crystal & symmetry & system & theory & remark & result & experiment \\
\hline
MgFeO2 & P4/mmm & - & PBE & - & ρ 4.529 g/cc; mean distance to the closest neighbouring atom 2.009 Å; cell parameter a 3.774 Å; c-axis length 2.887 Å; mean bond length between the Mg site and its 8 nearest neighbours 2.376 Å & - \\
Si-XII & - & - & r2SCAN & - & B0 87 GPa & bulk modulus 108 GPa (Si-XII (r8), pressure derivative fixed at 5, compression) \\
CoAl2O4 & Fd-3m & +3.6% biaxial strain in the (001) plane & PBEsol & without LO-TO splitting & maximum zone-center phonon frequency (no LO-TO splitting) 718 cm^-1 & unstrained CoAl2O4 (Fd-3m): highest zone-centre phonon 755 cm⁻¹ (single crystal, Raman) \\
SnSi7 & Pm & -1.5% biaxial strain in the (001) plane & HSE06@PBE & - & calculated minimum vertical band gap 0.796 eV & - \\
SnWO5 & I4mm & at 1.5 GPa & PBE & - & cell parameter a 5.317 Å; c-axis length 9.251 Å; ρ 4.858 g/cc; mean distance to the closest neighbouring atom 1.860 Å; min. O–1NN distance 1.790 Å; first-shell O bond distance (max.) 2.009 Å & - \\
KLaSiS4 & P21/m & -1.5% uniaxial strain along [100], other dimensions held & r2SCAN & - & strain energy per atom 1.190 meV per atom; applied uniaxial stress (σ > 0 for tension) -0.902 GPa & - \\
trigonal GaAlAs2 & P3m1 & +1% biaxial strain in the (0001) plane & GFN1-xTB (tight binding) & - & cell volume per atom 23 Å^3/atom & - \\
rhombohedral HfW4C5 & R-3m & on the lattice of HfTa4C5 & PBE & doubtful & density of electronic states g(E) within roughly 0.2 eV on either side of the Fermi level 0.426 states/eV per atom & - \\
hexagonal Ga2TeSe & P6_3mc & - & r²SCAN+D3(BJ) & - & cell volume per atom 27 Å^3/atom & - \\
tetragonal SnS2 & I-42d & - & r2SCAN & - & cell volume per atom 29 Å^3/atom & - \\
rhombohedral PbFe2TiO6 & R3 & - & SevenNet-l3i5 (machine-learned potential) & - & wavenumber of the lowest-lying optical phonon at the Brillouin zone centre (negative if imaginary) 79.52 cm^-1 & - \\
monoclinic Na2VAlO4 & C2/m & spins alternating (010) planes & PBE & - & highest spin magnetic moment among all atomic sites 1.488 μB; energy relative to the ferromagnetically initialized configuration 4.37 meV per V atom & - \\
cubic Si7C & P-43m & +3% uniaxial strain along [001] & PBE & - & cell volume per atom 18 Å^3/atom & - \\
tetragonal Sn2GeSi & P-4m2 & - & r2SCAN & - & cell volume per atom 28 Å^3/atom & - \\
monoclinic Ge2Sc2Te5 & Cm & - & vdW-DF & - & cell volume per atom 32 Å^3/atom & - \\
SnMgO2 & - & two-dimensional crystal & PBEsol & - & CBM depth below vacuum 3.0 eV & - \\
rhombohedral LaY3O6 & R3 & -1% biaxial strain in the (0001) plane & PBEsol & - & (0001) out-of-plane strain 1.166 % & - \\
orthorhombic W2MoSe9 & Cmmm & - & PBEsol & - & formation energy 0.2 eV/atom & - \\
rhombohedral BaSrTi2O6 & R3m & - & PBEsol & doubtful & ε(0) 133 & Ba0.5Sr0.5TiO3 (alloy, Pm-3m): static permittivity 1164 (ceramic, 298 K) \\
trigonal CdBe3S3Se & P3m1 & - & PET-MAD-S 1.6+D3(BJ) (machine-learned potential) & without LO-TO splitting & maximum zone-center phonon frequency (no LO-TO splitting) 655 cm^-1 & - \\
Li2TiF6 & P42/mnm & on the lattice of Li2MnF6 & PBEsol0 & - & calculated electronic band gap 7.5 eV & - \\
GeSSe & - & two-dimensional crystal, +0.8% biaxial strain in its plane & PBEsol & doubtful & CBM depth below vacuum 5.6 eV & - \\
InGaAlSb3 & Imm2 & - & PBE+D3(BJ) & doubtful: it includes the strain energy of another functional's geometry & formation energy -0.1 eV/atom & - \\
orthorhombic Au2Cu2In3Sn & Pmm2 & +1% biaxial strain in the (001) plane, other dimensions held & PBE & - & density of electronic states g(E) within roughly 0.2 eV on either side of the Fermi level 0.342 states/eV per atom; strain energy per atom 1.731 meV per atom; half-trace of the in-plane stress tensor (compression negative) 1.345 GPa & - \\